Calculated properties

As measured, unstrained SiO2 (P42/mnm) has an optical gap of 8.75 eV (single crystal, 290 K, optical absorption threshold). PBE gives α-quartz SiO2 ((0001) biaxial strain, ε = -2%) a computed Eg^dir of 6.160 eV.
PBEsol+SOC predicts that YTi2S4I (space group P4/mmm) has a density of states within about 0.2 eV of the Fermi energy of 0.487 states/eV per atom.